How well do first-principles methods describe Rb2U2O7 (P21/c)?

Volume
- calculated, DFT (r2SCAN): 17.87 Å³/atom
- experiment: 17.53 Å³/atom (diffraction)